First-principles data

ZrSnGe₂O₈ (space group P1̄) was studied in MACE-MPA-0 (machine-learned potential), where its volume equals 10.4 A^3/atom.
Within PBEsol, the (100) surface of LiTaO3 (space group Cmcm) (9.9 Å film) is found to have a CBM depth below vacuum of 4.27 eV.
orthorhombic CaBr₂ (001) (6.5 Å thick film) was studied in optB86b-vdW, where its calculated smallest direct gap equals 3.937 eV.
A two-dimensional crystal of Ga₂SeS was studied in LDA, where its maximum zone-centre phonon frequency ω_max of the modelled cell equals 346.5 1/cm.
In₂AlGaO₆ (space group R3) was studied in RPBE, where its conduction-band effective mass equals 0.24 m0.
Within PBEsol, the neutral Ga vacancy in YGa₂ (space group P6/mmm) (supercell of 24 atoms) is found to have a DOS within ~0.4 eV of EF of 0.561 states/eV per atom.
Na3As-type Na₃Sb (0001) (19.1 Å thick film) was studied in HSE06@PBE, where its ionization energy equals 3.13 eV. In experiments on Na3Sb (P63/mmc), the ionisation energy is 3.1 eV (film, photoelectric threshold energy, photoemission threshold).
Within LDA, orthorhombic TiNiSi (100) (space group Pnma) (9.2 Å thick film) is found to have a DOS within ~0.2 eV of EF of 0.720 states/eV per atom.
Within PBEsol, ZrTiSi₂ (100) (space group Pmn2₁) (7.4 Å thick film) is found to have a γ_surf of 2.08 J/m².
Zr₂Rh (space group I4/mcm) was studied in PBEsol, where its DOS within ~0.2 eV of EF equals 1.362 states/eV per atom.
Ti₂PBr (space group P6̄m2) (with +2% equibiaxial strain parallel to (0001) in the ordered crystal's frame) was studied in r2SCAN, where its DOS within ~0.4 eV of EF equals 0.869 states/eV per atom.
Within PBE, a (010) film of PdAuSn8 (about 12 Å thick (on the ordered crystal's own axes), with Bi for the outermost Sn) (remark: doubtful) is found to have a DOS within ~0.2 eV of EF of 0.556 states/eV per atom.
Within MACE-MPA-0 (machine-learned potential), GaAlO₃ (space group R32) is found to have a G_VRH of 116.8 GPa, a polycrystalline Young's modulus (Hill) of 298.4 GPa, an elastic modulus C11 of 410.3 GPa, an elastic modulus C12 of 166.2 GPa, an elastic modulus C13 of 123.2 GPa and an elastic modulus C33 of 372.6 GPa.
Within r2SCAN, D023-ZrGa₃ (100) (4.0 Å thick film) is found to have a calculated E_gap of 0.00 eV.
Within PET-OMat-S (machine-learned potential), CuInSSe (010) (space group Cc) (12.1 Å thick film) is found to have a γ_surf of 0.34 J/m².
Within PBE, Mo4FeCoB4 (space group P4/m) is found to have an a-axis lattice constant of 5.721 angstrom, a lattice constant c of 3.181 angstrom, a density of 8.639 g/cc, a mean NN distance of 2.121 angstrom and a mean Mo–neighbor distance (6 nearest neighbors) of 2.329 angstrom.
K₂PdBr₄ (space group P4/mmm) was studied in PBE0@PBE (remark: doubtful), where its calculated largest energy gap near the Fermi level equals 3.317 eV. In experiments on it, the optical gap is 1.82 eV (single crystal, 8 K, optical absorption).
cubic ReO₃ was studied in PBE, where its a-axis lattice constant equals 3.795 angstrom. Experiment gives ReO3 (Pm-3m) a = 3.734 Å (simple cubic).
The (001) surface of rutile TiO2 (space group P42/mnm) (8.9 Å film) was studied in WC (remark: doubtful: it includes the strain energy of another functional's geometry), where its γ_surf equals 1.25 J/m². In the lab, TiO2 (rutile, P42/mnm) shows a mean surface energy of 2.2 J/m² (anhydrous surface).
IrSn₄ (110) (space group Ccce) (8.5 Å thick film) was studied in PBE (remark: doubtful), where its DOS within ~0.2 eV of EF equals 0.481 states/eV per atom.
A two-dimensional crystal of WMoS₂Se₂ (space group Pm) (number of layers: 1) was studied in r2SCAN+D3(BJ), where its conduction-band effective mass equals 0.40 m0.
A neutral N vacancy (next to 2 Mo and 4 W) in WMoN2 (space group Pmm2) (32-atom cell, from the pure elements) was studied in PBEsol, where its defect formation energy equals 0.38 eV.
Within PBE0@PBE, WMoS₃Se (space group Cm) is found to have a calculated E_gap of 1.97 eV.
Ba₂SrPt₃Sb₃ (101̄0) (space group R32) (4.5 Å thick film) was studied in optB88-vdW (remark: doubtful), where its DOS within ~0.2 eV of EF equals 0.224 states/eV per atom.